Within DFT-PBEsol, tetragonal tantalum chromium nitride TaCrN in #129 (same cell size and shape as ZrCrN) is found to have a softest optical mode frequency at q = 0 (negative if unstable) of 95.36 1/cm.
MgAu2S4 in I41/a was studied in DFT (r2SCAN) (remark: doubtful), where its ⟨ε∞⟩ equals 10.96 and its isotropically averaged refractive index n(λ → ∞) equals 3.310.
Within hybrid DFT (HSE06), HfTiO4 in I41md (remark: without LO-TO splitting) is found to have a maximum zone-center phonon frequency (no LO-TO splitting) of 821 1/cm.
Within DFT-PBEsol, hexagonal Zr-Pt-In compound ZrPtIn in #189 is found to have an E_f of -0.83 eV atom⁻¹.
tetragonal Ta-Ag compound Ta2Ag in #129 was studied in hybrid DFT (HSE06), where its calculated electronic band gap equals 0.00 eV.
AgInSb2 in Pmm2 was studied in DFT (r2SCAN), where its mean density of states in a window of roughly ±0.2 eV centred on EF equals 0.486 states/eV per atom and its mean carrier speed at the Fermi energy equals 8.192 10⁵ m/s.
Within DFT-PBEsol, hexagonal cesium lanthanum oxide CsLaO2 in #194 (remark: without LO-TO splitting) is found to have a maximum zone-center phonon frequency (no LO-TO splitting) of 422 1/cm.
Within DFT (r2SCAN), AgAuHgSiSeTe3 in P1 is found to have an E_f of -0.15 eV atom⁻¹.
Within DFT (r2SCAN), GaAl4As5 in I-4 (remark: without LO-TO splitting) is found to have a maximum zone-center phonon frequency (no LO-TO splitting) of 358 1/cm.
Within GFN1-xTB (tight binding), orthorhombic CGeSi2 in #42 (uniaxial strain ∥ [001]: -1.6%) (remark: without LO-TO splitting) is found to have a maximum zone-center phonon frequency (no LO-TO splitting) of 608 1/cm.
Mg3STe2 in Imm2 was studied in DFT-PBEsol, where its softest optical mode frequency at q = 0 (negative if unstable) equals 49.99 1/cm.
Within vdW-DF-cx, orthorhombic V-Rh compound VRh in #65 is found to have a calculated electronic band gap of 0.00 eV.
Within HSE06+D3(BJ), 2H-NbS2 in P63/mmc (+3% uniaxial strain along [11-20]) (remark: without LO-TO splitting) is found to have a maximum zone-center phonon frequency (no LO-TO splitting) of 431 1/cm. Experiment gives unstrained NbS2 (3-layer polytype, R3m) a highest zone-centre phonon of 450 cm⁻¹ (Raman spectroscopy).
Within hybrid DFT (HSE06), orthorhombic barium tungsten oxide Ba2WO5 in #62 is found to have a calculated smallest direct gap of 4.326 eV. Experimentally, Ba2WO5 (Pnma) has a band gap of 3.9 eV (powder, UV-vis diffuse reflectance).
Within DFT-PBEsol, Nb2MoCN2 in Amm2 is found to have an atomic volume of 10.6 A^3/atom.
Within MS-PBEl, cubic Ba-Sr-Sn compound BaSrSn in #216 is found to have a me* of 0.91 m0.